{"formula": "Pt2ZnGe2", "sg": "P-3m1, #164", "xc": "PBEsol", "cell volume per atom [Å3/atom]": 16.6}
{"formula": "RbNiO6I", "sg": "P312", "case": "at 1.5 GPa", "xc": "r2SCAN", "median photon energy of the optical transitions [eV]": 4.289}
{"formula": "SrHfS3 (strontium hafnium sulfide)", "sg": "R-3, #148", "xc": "MACE-MPA-0 (machine-learned potential)", "C44 [GPa]": 18.35, "polycrystalline Poisson's ratio ν (Hill average)": 0.343, "longitudinal acoustic velocity (polycrystalline average) [km s⁻¹]": 4.160, "S-wave velocity of the polycrystalline material [km s⁻¹]": 2.035, "θD^el [K]": 230.6}
{"formula": "SmSI", "sg": "R-3m, #166", "xc": "HSE06+D3(BJ)", "largest local spin magnetic moment μ_spin [Bohr magnetons]": 5.006}
{"formula": "C18H12N2S2", "sg": "P-1, #2", "xc": "HSE06+D3(BJ)", "computed band gap [eV]": 0.99}
{"formula": "K7AgO4", "sg": "Imm2, #44", "xc": "DD-RSH-CAM", "computed band gap [eV]": 2.66}
{"formula": "TiFeSi2", "sg": "Fm-3m, #225", "xc": "PET-OMat-S (machine-learned potential)", "remark": "doubtful: the cell is unstable against strain in DFT", "C11 [GPa]": 125.4, "C12 [GPa]": 155.2, "C44 [GPa]": -82.77}
{"formula": "LaPt2Zn2", "sg": "P4/mmm, #123", "xc": "LDA", "average DOS within approximately ±0.2 eV of the Fermi level [states/eV per atom]": 0.483}
{"formula": "Fe2InSi", "sg": "P4/mmm", "case": "on the lattice of Fe2AlSi", "xc": "PBEsol", "average DOS within approximately ±0.2 eV of the Fermi level [states/eV per atom]": 0.825, "mean magnitude of the group velocity on the Fermi surface [10⁵ m/s]": 2.451, "spin polarization near the Fermi level [%]": -37.71, "G_VRH [GPa]": 156.7, "VRH Young's modulus [GPa]": 411.0, "C11 [GPa]": 505.0}
{"formula": "RbIF", "sg": "I4/mmm, #139", "xc": "PBE0", "computed minimum direct band gap [eV]": 3.376}
{"formula": "BaEu2Cu6Al3", "sg": "C2/m", "case": "+2.4% biaxial strain in the (010) plane", "xc": "HSE12s", "average DOS within approximately ±0.4 eV of the Fermi level [states/eV per atom]": 0.429, "spin polarization near the Fermi level [%]": -5.85, "largest local spin magnetic moment μ_spin [Bohr magnetons]": 7.015}
{"formula": "LiSnCl3 (lithium trichlorostannate)", "sg": "Pm, #6", "xc": "r2SCAN", "electron effective mass [mₑ]": 0.64}
{"formula": "Mg4La2PtLi", "sg": "Amm2, #38", "xc": "PBEsol", "heat of formation [eV atom⁻¹]": -0.33}
{"formula": "Fe4PtNi", "sg": "Cmmm, #65", "case": "(001)-plane biaxial strain: +1.6%, cell clamped out of plane", "xc": "r2SCAN", "magnetization M [μ_B/atom]": 2.08}
{"formula": "Ag2SiSe3", "sg": "Cc, #9", "xc": "mBJ", "harmonic average of the effective mass of holes over crystal directions [mₑ]": 1.357}
{"formula": "Pd9NiAg2", "sg": "P4/mmm", "xc": "PET-OMat-S (machine-learned potential)", "bulk modulus K [GPa]": 151}
{"formula": "AuAg", "sg": "I4_1/amd, #141", "case": "initial structure: I41/amd", "xc": "BEEF-vdW", "bulk modulus K [GPa]": 95}
{"formula": "Ir2RhSe8", "sg": "P-1, #2", "xc": "PET-OMAD-S (machine-learned potential)", "cell volume per atom [Å3/atom]": 19.1}
{"formula": "Mg2CuGaSe4", "sg": "I-4, #82", "xc": "PBEsol", "electron effective mass [mₑ]": 0.12}
{"formula": "MgMnZn2N", "sg": "P4/mmm, #123", "xc": "LDA+SOC", "remark": "not the ground state", "magnetization M [μ_B/atom]": 0.43}
{"formula": "BaAl2ZrO6", "sg": "R32, #155", "xc": "PBEsol", "computed minimum direct band gap [eV]": 3.105}
{"formula": "WSiC2", "sg": "R3m", "case": "-0.8% uniaxial strain along [1-100]", "xc": "PBEsol", "average DOS within approximately ±0.2 eV of the Fermi level [states/eV per atom]": 0.413, "mean magnitude of the group velocity on the Fermi surface [10⁵ m/s]": 3.428, "E_strained − E_unstrained [meV per atom]": 0.864, "uniaxial stress (tension positive) [GPa]": -2.856}
{"formula": "Ta8Ru3Zn", "sg": "P4/mmm", "xc": "PBEsol", "heat of formation [eV atom⁻¹]": -0.17}
{"formula": "Ag6Si2O7 (silver disilicate)", "sg": "P2/c, #13", "case": "+3% strain applied along the [010] axis", "measured": "unstrained Ag6Si2O7 (P2/c): volume = 13.57 Å³/atom (diffraction)", "xc": "PET-MAD-S 1.6 (machine-learned potential)", "cell volume per atom [Å3/atom]": 13.6}
{"formula": "MnNi7", "sg": "Fm-3m, #225", "case": "P = 4 GPa", "xc": "PBEsol+SOC", "magnetization M [μ_B/atom]": 0.95}
{"formula": "1T-PtSe2", "sg": "P-3m1", "case": "+3.38% shear strain between [1-100] and [11-20]", "measured": "PtSe2 (1T, P-3m1): band gap = 0.62 eV (film, bilayer, scanning tunneling spectroscopy)", "xc": "rev-vdW-DF2", "computed band gap [eV]": 0.00}
{"formula": "Hf3IrAu2Al3", "sg": "P-62m, #189", "case": "P = 8 GPa", "xc": "PBEsol", "cell volume per atom [Å3/atom]": 16.7}
{"formula": "Cd6BeTe7", "sg": "R3m, #160", "xc": "MACE-MPA-0 (machine-learned potential)", "bulk modulus K [GPa]": 36}
{"formula": "Ca2MgAg4Al3", "sg": "P-4m2, #115", "xc": "TPSS", "average DOS within approximately ±0.2 eV of the Fermi level [states/eV per atom]": 0.465}
{"formula": "Pb2MgZnSe4", "sg": "Pmmm, #47", "xc": "SevenNet-0 (machine-learned potential)", "heat of formation [eV atom⁻¹]": -0.56}
{"formula": "MoCr4Al", "sg": "F-43m, #216", "case": "-0.75% strain applied along the [110] axis", "xc": "PET-OMAD-S (machine-learned potential)", "cell volume per atom [Å3/atom]": 12.5}
{"formula": "Ge3Sn2SeTe4", "sg": "Imm2, #44", "case": "+1% isotropic strain within the (001) plane", "xc": "r2SCAN", "computed minimum direct band gap [eV]": 0.170}